Simulation summary

Q: What does DFT-HSE06 give for Mg4ZnS3Se2 (space group Cm)?
A: The mass per unit volume is 2.947 g/cm3, the nearest-neighbor distance averaged over all atoms is 2.441 Å, the lattice parameter along the a axis is 13.48 Å, the b-axis lattice constant is 4.042 Å, the cell parameter along the c axis is 9.932 Å and the interaxial angle β in the conventional cell is 119.8 degrees.

Task: estimate the r2SCAN+SOC result for platinum copper arsenide (Pt6Cu5As) (space group Immm, #71).
Answer: average DOS within approximately ±0.4 eV of the Fermi level 0.445 states/eV per atom

Task: estimate the DFT-PBEsol result for the Sr-Zn-Sn compound SrZn2Sn2 (space group P2_1/m, #11).
Answer: average DOS within approximately ±0.2 eV of the Fermi level 0.215 states/eV per atom

Task: estimate the DFT-r2SCAN result for a neutral Si vacancy (site 1 of 3) in ordered Si0.5Sn0.5 (space group C2, #5) (30 atoms per supercell).
Answer: maximum change in position of a host atom 2.073 Å

Task: estimate the DFT-HSE06 result for the (010) surface of CaTa2O6 (space group C2/m) (5.7 Å film).
Answer: calculated bandgap energy 5.42 eV
Experimentally, bulk CaTa2O6 (phase not stated) has a band gap of 4.0 eV.

Q: What does GAM give for a neutral Sn interstitial in Sn2Se3 (space group R-3m) (35-atom cell)?
A: The average DOS within approximately ±0.4 eV of the Fermi level is 0.451 states/eV per atom.

Q: What does WC give for zirconium nickel silicide (ZrNi5Si) (space group P4/mmm, #123)?
A: The average DOS within approximately ±0.4 eV of the Fermi level is 0.343 states/eV per atom.

Task: estimate the r2SCAN+D3(BJ) result for a neutral O vacancy (2-fold site) in BaO8Cl2 (space group Fddd, #70) (relative to the pure elements, supercell of 44 atoms).
Answer: formation energy 0.40 eV

Q: What does DFT-PBEsol give for the (110) surface of TaNiAl2 (space group P4/mmm) (8.0 Å film)?
A: The calculated bandgap energy is 0.00 eV.

Q: What does TM give for a Pd atom occupying a Ni lattice site in nickel zinc arsenide (NiZnAs) (space group F-43m, #216) (1 of 8 replaced)?
A: The ΔE_sub is 0.09 eV.

Q: What does optB88-vdW give for a neutral Te-on-Sb antisite (site 2 of 3) in ScSbSeTe2 (space group P1, #1) (30 atoms per supercell)?
A: The calculated maximum gap around the Fermi energy is 0.469 eV and the calculated HOMO-LUMO gap is 0.000 eV.

Task: estimate the RS-DDH result for Sr3SiO (space group Imma, #74).
Answer: calculated maximum gap around the Fermi energy 0.548 eV and calculated HOMO-LUMO gap 0.548 eV
When Sr3SiO (Pnma) is measured, the optical gap is 0.84 eV (from a Tauc plot for a direct gap, at room temperature, by diffuse reflectance, on a pressed powder).

Q: What does DFT-r2SCAN give for a neutral native Nb interstitial in Y-Nb-Ru compound YNb2Ru3 (space group P4/mmm, #123) (24 atoms per supercell)?
A: The average DOS within approximately ±0.4 eV of the Fermi level is 0.729 states/eV per atom.

Q: What does DFT-HSE06 give for a neutral Li interstitial defect in In6AlP6As (space group R3m, #160) (42 atoms per supercell)?
A: The calculated maximum gap around the Fermi energy is 1.093 eV and the calculated HOMO-LUMO gap is 0.000 eV.

Task: estimate the DFT-r2SCAN result for a neutral S vacancy (site 2 of 2) in Y8C3NS4 (space group R-3m, #166) (32 atoms per supercell).
Answer: average DOS within approximately ±0.4 eV of the Fermi level 0.214 states/eV per atom

Q: What does GW (G₀W₀@HSE06) give for a nanosheet of SbSeCl (space group P6_3mc, #186) (2 layers thick)?
A: The calculated bandgap energy is 1.74 eV.

Task: estimate the DFT-r2SCAN result for the (100) surface of Pt-Ni compound PtNi8 (space group I4/mmm, #139) (d_slab = 15.0 Å).
Answer: vacuum work function 4.27 eV

Q: What does r2SCAN+D3(BJ) give for TaSn2SSe5 (space group Cm, #8)?
A: The average layer spacing d_avg is 6.137 Å.

Q: What does DD-r2SCANH give for a neutral K-on-Rb antisite (site 2 of 2) in rubidium potassium thallium bromide (Rb2KTlBr4) (space group P2/m, #10) (32 atoms per supercell)?
A: The calculated maximum gap around the Fermi energy is 6.335 eV and the calculated HOMO-LUMO gap is 6.335 eV.

Task: estimate the DSH result for AlGaS2Se (space group Cc).
Answer: calculated bandgap energy 4.31 eV

Task: estimate the DFT-PBEsol result for the (110) surface of Ga-III (space group I4/mmm) (6.0 Å film).
Answer: vacuum work function 4.53 eV
In the lab, Ga (orthorhombic, Cmce) shows a work function of 4.2 eV.

Task: estimate the DFT-r2SCAN result for an In atom occupying a Zn lattice site (next to 8 Hf, 1 Pt and 5 Zn) in Hf-Pt-Zn compound Hf5PtZn4 (space group P4/mmm, #123) (1 of 16 replaced).
Answer: ΔE_sub 0.51 eV

Task: estimate the DFT-PBEsol result for the (010) surface of copper sesquioxide (space group Fdd2, #43) (d_slab = 5.9 Å).
Answer: surface energy σ 1.17 J m-2

Q: What does DFT-HSE06 give for Ti4C3Bi (space group P6_3/mmc, #194)?
A: The C33 is 245.2 GPa, the C44 is 70.94 GPa and the Poisson's ratio ν_H in the Hill approximation is 0.251.

Task: estimate the DFT-PBEsol result for the (110) surface of alpha-dilithium oxide (d_slab = 8.1 Å).
Answer: valence band maximum below the vacuum level 4.91 eV

Q: What does DFT-HSE06 give for the (11-20) surface of Ru-Ni-Cu compound RuNi2Cu (space group P-6m2, #187) (d_slab = 5.1 Å)?
A: The net magnetization is 0.88 Bohr magnetons per atom.

Task: estimate the mTASK result for AlGa3PAs2Sb (space group P1).
Answer: hole effective mass (harmonic mean over directions) 0.195 m0

Task: estimate the DFT (LDA) result for an Al atom occupying an As lattice site (3-fold site) in α-arsenic(III) telluride (space group C2/m, #12) (1 of 12 replaced) (remark: doubtful: it includes the strain energy of another functional's geometry).
Answer: ΔE_sub -0.70 eV

Task: estimate the DFT-HSE06 result for Cu substituting for Cr in C40 CrSi2 (space group P6222) (1 in 9).
Answer: calculated maximum gap around the Fermi energy 0.294 eV and calculated HOMO-LUMO gap 0.000 eV
Experimentally, undoped CrSi2 (C40 hexagonal, P6222) has a band gap of 0.35 eV (indirect).

Q: What does r2SCAN+D4 give for a neutral Al vacancy (next to 4 P) in Ga3Al3P4As2 (space group P-4m2, #115) (relative to the pure elements, supercell of 24 atoms)?
A: The formation energy is 5.42 eV.

Q: What does DFT-HSE06 give for the (110) surface of calcium lanthanum sulfide (CaLaS2) (space group P4/mmm, #123) (d_slab = 14.3 Å)?
A: The average DOS within approximately ±0.2 eV of the Fermi level is 0.282 states/eV per atom.

Task: estimate the MN15-L result for the Ti-Mo compound Ti3Mo (space group Fm-3m, #225) (remark: doubtful).
Answer: net magnetization 1.07 Bohr magnetons per atom